First-principles data

Cu2AlTeSe2 (Cm), P_Te center, 1-in-6 replacement | r2SCAN | lattice constant a 6.858 Å | lattice constant b 11.82 Å | lattice constant c 6.654 Å | mean distance from the doped site to its 4 nearest neighbours 2.313 Å | change in volume per atom -2.054 %
Cd3Zn4O7 (R3m), V_Cd⁰ center (site 2 of 3), 42-atom cell, chemical potentials of the pure elements | r²SCAN+rVV10 (remark: doubtful: it includes the strain energy of another functional's geometry) | defect formation energy 5.55 eV
W2S2SeTe (Cm) | MS-B86bl | hole mass (harmonic mean over directions) 1.000 m_e
Ga2GeTe(110) slab (I-42d), d_slab = 8.4 Å | r²SCAN+rVV10 | ionization potential 4.86 eV
NiCu3Al3 (R3m), (11-20) surface, 5.4 Å film | HSEsol (remark: doubtful: it includes the strain energy of another functional's geometry) | surface energy 1.56 J/m²
Mo3CoNi2Si3 (Imm2), (100) surface, 3.7 Å film | r²SCAN+rVV10 | surface energy 2.07 J/m²
Cu2GeSeTe2 (Imm2) | PBEsol | computed band gap 0.00 eV
Sr2SiS4 (Ama2) | HSE06 | computed widest gap near the Fermi level 4.433 eV | computed gap between filled and empty levels 4.433 eV [observed: Sr2SiS4 (P21/m): optical gap = 4.35 eV (roughly, the onset of absorption, at an unstated temperature, by diffuse reflectance, on a powder)]
SrMg2Ag2Sn2(10-10) slab (R-3m), d_slab = 5.4 Å | LDA | density of states within about 0.2 eV of the Fermi level 0.362 states/eV per atom
alpha-cristobalite silicon(IV) oxide (P41212) | HISS | computed band gap 8.56 eV [observed: SiO2 (P3221): optical gap = 8.5 eV (the onset of absorption, not the exciton's peak, at 80 K, by optical absorption, on a single crystal)]
Hf2Zn2Ga (Cmmm) | optB88-vdW (remark: doubtful: it includes the strain energy of another functional's geometry) | energy of formation -0.33 eV per atom
SrMgSn(010) slab (Pnma), d_slab = 9.7 Å | PET-OMAD-S (machine-learned potential) | surface energy 0.75 J/m²